Computed values

ordered Ge0.5Si0.5O2 (C2221), biaxially strained by +3% in the (001) plane / revPBE+D3 / average volume per atom: 13.8 A^3/atom
lead(II) zirconate (P4mm) / DFT-LDA (remark: doubtful: it includes the strain energy of another functional's geometry) / formation energy per atom: -2.94 eV per atom
PdCoSi4 (R-3m), uniaxial strain ∥ [0001]: -3%, transverse dimensions constant / DFT (r2SCAN) / computed bandgap energy: 0.00 eV
Ga2BP3 (Imm2), +3% biaxial strain in the (001) plane / DFT (PBEsol) / average volume per atom: 17.5 A^3/atom
Al2InAsSb2 (Cm) / DFT (PBEsol) / average volume per atom: 28.5 A^3/atom
BiSbSeTe2 (C2/m), C2/m configuration, 67% heteroatomic pairs / PET-OMAD-S+D3(BJ) (machine-learned potential) / average volume per atom: 28.9 A^3/atom
2H-aluminium nitride, [11-20] axis strained uniaxially by +3.6% / DFT (PBE) / lattice parameter a: 3.132 Å / unit-cell edge length c: 4.979 Å / mass per unit volume: 3.148 g/cm³ / mean NN distance: 1.906 Å / shortest N–neighbor distance in the first coordination shell: 1.906 Å / longest center-to-vertex distance in the N coordination polyhedron: 1.923 Å [experimental value: unstrained AlN (P63mc): density = 3.3 g/cm³ (ceramic, 99% purity); unstrained AlN (hcp, P63mc): a = 3.11, c = 4.975 Å]
rock-salt barium monotelluride (Fm-3m) / PET-OMat-S+D3(BJ) (machine-learned potential) / bulk modulus B0: 31 GPa [experimental value: bulk modulus = 34.1 GPa (298 K, isothermal)]
niobium monophosphide (I41md) / DFT (PBE) / c44: 105.7 GPa / polycrystalline Poisson's ratio ν (Hill average): 0.257 / polycrystalline longitudinal elastic wave velocity vl: 7.204 km/s / transverse acoustic velocity vT in polycrystalline form: 4.118 km/s / Debye temperature from elastic wave velocities: 540.8 K [experimental value: C44 = 109 GPa (tetragonal non-centrosymmetric, single crystal, 77 K, ultrasound pulse-echo)]
HfZrC2 (P4/mmm) / LAK / average volume per atom: 13.0 A^3/atom
InLiF4 (R-3m) / PET-MAD-S 1.6+D3(BJ) (machine-learned potential) / c44: 42.55 GPa / polycrystalline Poisson's ratio ν (Hill average): 0.348 / polycrystalline longitudinal elastic wave velocity vl: 4.710 km/s / transverse acoustic velocity vT in polycrystalline form: 2.273 km/s / Debye temperature from elastic wave velocities: 337.8 K
MnHfSi (Pnma) / DFT (PBEsol) / average volume per atom: 14.6 A^3/atom
SnFe3Ge (R3m), -2.25% (0001) biaxial strain, out-of-plane dimension fixed / DFT (PBE) / mean NN distance: 2.517 Å / shortest Sn–neighbor distance in the first coordination shell: 2.546 Å / longest center-to-vertex distance in the Sn coordination polyhedron: 2.784 Å
dirubidium selenide (Fm-3m), keeping the Rb2S lattice / SevenNet-0 (machine-learned potential) / lowest zone-center optical phonon frequency (negative if imaginary): 72.36 1/cm
ordered GaTe0.5Se0.5 (P-6m2), P-6m2 configuration, 5% heteroatomic pairs / vdW-DF-C09 (remark: doubtful: it includes the strain energy of another functional's geometry) / formation energy per atom: -0.42 eV per atom
ScGa3O6 (R32) / DFT (r2SCAN) / average volume per atom: 10.2 A^3/atom